Simulation summary

GGA-PBEsol gives neutral antisite indium on the lanthanum sublattice in La2IrIn8 [P4/mmm] (supercell of 33 atoms) a density of states within about 0.4 eV of the Fermi level of 0.432 states/eV per atom.

r²SCAN gives a bismuth-on-sulfur substitution (site 1 of 3) in wurtzite-stannite Cu2CdSiS4 (1 out of 16) a lattice constant a of 7.636 Å, a lattice constant b of 6.572 Å, a lattice constant c of 6.294 Å, a mean distance from the doped site to its 4 nearest neighbours of 2.665 Å and a change in volume per atom of 3.289 %.

HSE06 predicts that MnRhSi [Pnma] has a density of states within about 0.4 eV of the Fermi level of 0.180 states/eV per atom, a spin polarisation near the Fermi level of 0.13 % and a largest spin moment on one atom of 4.193 μB.

HSE06 gives the (11-20) surface of Ba6Sr8Ni [R-3] (11.3 Å film) a work function of 2.36 eV.

GGA-PBEsol predicts that CsRbK2Pt2Te4 [C2] has a volume of 33.9 Å³/atom.

r²SCAN predicts that a neutral lithium interstitial defect in K3NaP2O6F2 [P-3m1] (supercell size: 28 atoms, reference: pure elements) has a formation energy of 2.05 eV.

HISS predicts that the (100) surface of Ta5W [Cmmm] (13.8-Å-thick slab) has a density of states within about 0.2 eV of the Fermi level of 0.943 states/eV per atom.

r²SCAN gives Mo3Co [Pm-3n] a bulk modulus of 254 GPa.

rVV10 predicts that BiIn3Te6 [P21/m] has a formation energy of -0.19 eV/atom.

r²SCAN predicts that the (001) surface of TiAl2 [I41/amd] (12.1-Å-thick slab) has a mean distance to the nearest neighbour of 2.724 Å, a distance between the film's outermost nuclei of 10.24 Å and a shortest distance between two atoms of 2.686 Å.

r²SCAN predicts that a ruthenium-on-silicon substitution in cubic calcium metasilicate perovskite (1 out of 7) has a substitution energy of 6.52 eV.

optB86b-vdW gives PtNiSi2 [P21/m] (remark: doubtful: it includes the strain energy of another functional's geometry) a formation energy of -0.58 eV/atom.

HSEsol gives YCuSi3 [P2/m] a theoretical band gap of 0.00 eV.

BEEF-vdW gives a film with its surfaces parallel to the (110) planes of Co2Pt (t_film ≈ 7 Å, surface ∥ parent {100}_cubic, outermost Co → Rh) a density of states within about 0.2 eV of the Fermi level of 1.321 states/eV per atom, a spin polarisation near the Fermi level of -34.09 % and a largest spin moment on one atom of 1.922 μB.

GGA-PBEsol gives the (100) surface of HfZrSn2S8 [I-4m2] (4.2 Å film) a theoretical band gap of 1.29 eV.

GGA-PBEsol predicts that Y5Ir3 [Cc] has a density of states within about 0.4 eV of the Fermi level of 0.740 states/eV per atom.

N12-SX gives the (100) surface of Ba2CaS3 [Immm] (8.6-Å-thick slab) an ionization energy of 4.45 eV.

LDA gives Rh3Sn [I4/mmm] a density of states within about 0.4 eV of the Fermi level of 1.107 states/eV per atom.

HISS predicts that a scandium-on-titanium substitution in Ti3Ni2Au3 [P-62m] (1 out of 9) (remark: doubtful: the average over energy may be far from the value at the Fermi level itself, and can even change the other way) has a density of states within about 0.4 eV of the Fermi level of 0.471 states/eV per atom.

r2SCAN+SOC gives a selenium-on-phosphorus substitution in BaPd2PSb [Fmmm] (1 out of 6) a density of states within about 0.4 eV of the Fermi level of 0.393 states/eV per atom.

GGA-PBEsol predicts that the (100) surface of In4AlP4As [I-4m2] (6.2 Å film) has an electron affinity of 4.79 eV.

MACE-MPA-0 (machine-learned potential) gives Co8BC3 [C2/m] a shear modulus (Hill average) of 57.91 GPa, a Young's modulus (Hill average) of 157.5 GPa, a highest zone-centre vibration of the computed cell of 606.0 cm⁻¹, a Poisson's ratio (Hill average) of 0.360, a longitudinal speed of sound in a polycrystal of 5.830 km/s and a transverse speed of sound in a polycrystal of 2.727 km/s.

HISS gives a neutral missing sulfur atom (site 3 of 7) in Mg4Zn4S7Se [P3m1] (supercell of 48 atoms) a theoretical widest gap near the Fermi level of 3.234 eV and a theoretical gap between filled and empty levels of 3.234 eV.

PET-OMAD-S (machine-learned potential) predicts that Sc6GaZn [Amm2] has a volume of 20.3 Å³/atom.

PET-OMAD-S (machine-learned potential) predicts that LiAgScAlSe4 [I-4] has a volume of 24.7 Å³/atom.

r2SCAN+SOC predicts that the (001) surface of Ba2TaN3 [C2/c] (13.2-Å-thick slab) (remark: doubtful: it includes the strain energy of another functional's geometry) has a surface energy of 0.74 J/m2.

rev-vdW-DF2 gives AgAuO2 [P21/m] a lattice constant a of 6.259 Å, a lattice constant b of 3.079 Å, a lattice constant c of 12.31 Å, a density of 9.615 g/cm³, a mean distance to the nearest neighbour of 2.046 Å and a β of the conventional cell of 101.1 °.

HSE06 predicts that Se substituting for S (site 2 of 3) in wurtzite-stannite Cu2HgGeS4 [Pmn21] (1 in 16) has a theoretical widest gap near the Fermi level of 1.177 eV and a theoretical gap between filled and empty levels of 1.177 eV. In experiments on undoped Cu2HgGeS4 (high-temperature orthorhombic, Pmn21), the band gap is 1.6 eV.

r²SCAN gives the (101) surface of Fe8Si [I4/mmm] (9.3-Å-thick slab) (remark: doubtful: this method may have relaxed the cell to another structure than the given one) a net magnetic moment of 2.40 μB/atom.

r²SCAN predicts that SrGaSiH [P3m1] has a volume of 18.7 Å³/atom. Experiment gives it a volume of 19.00 Å³/atom (diffraction).

PET-OMat-S (machine-learned potential) predicts that a neutral missing arsenic atom (next to 2 Al, 1 Ga and 1 In) in InGa2AlAs4 [Pm] (supercell size: 32 atoms, reference: pure elements) has a formation energy of 2.63 eV.

r²SCAN gives Cd substituting for Zn (next to 5 Ir, 1 Sr and 4 Zn) in SrIr5Zn7 [C2] (1 in 14) a density of states within about 0.4 eV of the Fermi level of 0.535 states/eV per atom.